Measurements on unstrained LiO (P63/mmc) find a volume of 8.37 Å³/atom (diffraction). We ran DFT (PBEsol) on hexagonal LiO (+0.75% strain applied along the [1-100] axis) and found that its cell volume per atom is 8.0 Å³ per atom.

Measurements on CdPo (F-43m) find a volume of 37.01 Å³/atom (diffraction). When CdPo (F-43m) is calculated with DFT (PBEsol), the cell volume per atom is 37.4 Å³ per atom.

When the barium titanium oxide Ba$_{3}$Ti$_{2}$O$_{7}$ (Imm2) (-1% biaxial strain parallel to (010)) is calculated with DFT (PBEsol), the cell volume per atom is 13.8 Å³ per atom.

When Pb5Se4Te (R3m) is calculated with BEEF-vdW, the hole conductivity effective mass (directional harmonic mean) is 1.885 mₑ.

We ran DFT-LDA on the Au-Zn-Ag compound AuZn$_{2}$Ag (P4/mmm) (remark: doubtful: it includes the strain energy of another functional's geometry) and found that its formation energy from the elements is -0.15 eV per atom.

We ran HSE06 hybrid DFT on BaSr2Lu2O6 (I4/mmm) and found that its electron effective mass m* is 1.10 mₑ.

When KSeO$_{4}$ (P-1) (+2.25% [100] uniaxial strain, lateral dimensions fixed) is calculated with r2SCAN meta-GGA, the calculated bandgap is 4.00 eV.

When TaCo2 (Fd-3m) is calculated with r2SCAN meta-GGA, the density of electronic states g(E) within roughly 0.2 eV on either side of the Fermi level is 0.784 states/eV per atom, the spin polarization P close to the Fermi level is 23.39 % and the largest atomic spin magnetic moment is 1.460 μ_B.

When SiSeS (Pccm) is calculated with DFT-LDA (remark: doubtful: it includes the strain energy of another functional's geometry), the formation energy from the elements is -0.52 eV per atom.

We ran r²SCAN+rVV10 on SrPbPI (Pmm2) and found that its calculated minimum direct energy gap is 1.300 eV.

When the Nb-Mn-In compound NbMnIn (P6$_{3}$/mmc) is calculated with rMGGAC, the density of electronic states g(E) within roughly 0.2 eV on either side of the Fermi level is 0.528 states/eV per atom and the largest atomic spin magnetic moment is 3.723 μ_B.

We ran DFT (PBEsol) on the lithium calcium aluminum selenide LiCa$_{2}$AlSe$_{4}$ (I-4) and found that its cell volume per atom is 28.0 Å³ per atom.